{"compound": "MgZn4Se2Te3", "space_group": "I-4m2, #119", "system": "+1.2% [001] uniaxial strain", "method": "HSE06", "calculated min. direct gap [eV]": 2.047, "E_strain [meV per atom]": 0.490, "uniaxial normal stress (compression negative) [GPa]": 0.487}
{"compound": "ordered Zr0.5Ti0.5O2", "space_group": "C2, #5", "method": "LDA", "calculated min. direct gap [eV]": 2.906, "measured": "Zr0.5Ti0.5O2 (alloy, Pbcn): band gap = 3.65 eV (diffuse reflectance at room temperature)"}
{"compound": "MgCu2SiS2Se2", "space_group": "C2", "method": "r²SCAN", "avg. distance from Se to its 4 NNs [Å]": 2.435}
{"compound": "HfCuSi2", "space_group": "P4/nmm, #129", "system": "biaxial ε∥ = -1.2%, (001) plane", "method": "PET-OMat-S (machine-learned potential)", "remark": "without LO-TO splitting", "highest phonon wavenumber at q = 0 (without LO–TO splitting) [cm^-1]": 355}
{"compound": "ZnSiSb2", "space_group": "Pna21", "method": "r²SCAN", "average electron effective mass [m₀]": 0.31}
{"compound": "HfCo3Zn2", "space_group": "P4/mmm, #123", "method": "PET-OMat-S (machine-learned potential)", "remark": "without LO-TO splitting", "highest phonon wavenumber at q = 0 (without LO–TO splitting) [cm^-1]": 233}
{"compound": "La2FeZnO6", "space_group": "R-3, #148", "method": "LDA", "remark": "doubtful: it includes the strain energy of another functional's geometry", "formation energy [eV/atom]": -2.81}
{"compound": "InAl3As4", "space_group": "Pm", "system": "on the lattice of InAl3P4", "method": "PBEsol", "average nearest-neighbor distance [Å]": 2.385, "mean distance d_avg of the 4 nearest atoms from the As site [Å]": 2.413}
{"compound": "HgCu2Bi", "space_group": "Pmmn, #59", "method": "HSE06", "formation energy [eV/atom]": 0.10}
{"compound": "Li2CaMgBr6", "space_group": "R3, #146", "method": "PBEsol", "calculated band gap [eV]": 4.38}
{"compound": "Sr2Ca4TeSe5", "space_group": "C2", "system": "+3.38% shear strain between [100] and [010]", "method": "r²SCAN", "remark": "without LO-TO splitting", "highest phonon wavenumber at q = 0 (without LO–TO splitting) [cm^-1]": 229}
{"compound": "CuBiO2", "space_group": "C2/m, #12", "method": "PBEsol+U", "remark": "doubtful", "hole effective mass mh* harmonically averaged over directions [m₀]": 2.396}